DFT results

* Ta14AuS2 (R-3): DFT-r2SCAN net magnetic moment μ 0.00 μB/atom
* Cu3In5Sn (P3m1): DFT-r2SCAN rigidity modulus 32 GPa, Young's modulus 83 GPa
* MgCdS2 (I-42d): DFT-r2SCAN V/N 23.9 Å³/atom
* Ta2BN(010) (Cmcm): DFT-r2SCAN electron work function 2.73 eV
* MnIrTe4 (P-3m1): a learned potential, on slabs that it relaxed and DFT didn't weighted surface energy ⟨γ⟩ from the Wulff construction (slabs optimised with an ML potential, not with DFT) 0.56 J/m², relative area of the predominant {hkl} family on the equilibrium crystal shape (ECS), from MLIP-optimized slabs without DFT reoptimization 40 %, Wulff shape flatness (MLIP-relaxed slabs, no DFT relaxation) 2.14, Wulff shape elongation (MLIP-relaxed slabs, no DFT relaxation) 1, Wulff shape sphericity (MLIP-relaxed slabs, no DFT relaxation) 0.84
* CsPt4SiTe2 (P4/mmm): DFT-r2SCAN formation energy per atom -0.56 eV/atom
* LiGeB6 (Cmce): DD-RSH-CAM with spin-orbit coupling theoretical lowest direct band-to-band transition energy minus band gap in DD-RSH-CAM 0.49 eV
* tetragonal Pt3Al (P4/mbm): DFT-r2SCAN formation energy per atom -0.74 eV/atom; vs experiment: formation enthalpy -280 kJ/mol (quoted from the de Boer 1988 and Pretorius 1991 compilations)
* La2NiGa2 (Cmcm): DFT-r2SCAN theoretical VBM–CBM gap 0.00 eV
* CsCuTe (Pmma): HSEsol theoretical minimum vertical gap between the valence and conduction bands 2.02 eV, theoretical band gap in the presence of spin-orbit coupling 1.98 eV, crystallographic density D_x 4.83 g cm⁻³, signed distance to the hull of all other phases (positive above) 72 meV per atom
* Ca2Al2O5 (Ima2), (411) surface: DFT-r2SCAN (remark: may be polar) surface formation energy 1.66 J/m²
* Hf2CS2 (P-3m1): DFT-r2SCAN crystallographic density D_x 7.72 g cm⁻³, signed distance to the hull of all other phases (positive above) 111 meV per atom, cohesive energy 6.66 eV/atom, density of states at the Fermi level 0.14 per eV per atom
* Sr2Pt (Pnma), compare: structure: BEEF-vdW E_f (BEEF-vdW) -0.692 eV/atom, BEEF-vdW ensemble standard deviation of the formation energy 0.256 eV/atom, ensemble standard deviation of the energy relative to the lower-energy structure reported in its trial 38 meV per atom, fraction of the ensemble placing it below the lower-energy structure in its trial report 35 %
* Pd2Cu3Hg2(010) (Cmmm): RPBE (remark: on (010), next to Hg) RPBE activation energy for O2 dissociation from the gas phase 1.16 eV, E_TS for O2 dissociation in RPBE 1.16 eV, RPBE energy of O2 fragments coadsorbed on neighboring sites 0.46 eV
* gadolinium pyrogermanate (Gd2Ge2O7) (P1): DFT-r2SCAN (remark: the magnetic order is undecided) net magnetic moment μ 0.00 μB/atom
* Ti3P-type Ta3Si: DFT-r2SCAN rigidity modulus 96 GPa, Young's modulus 252 GPa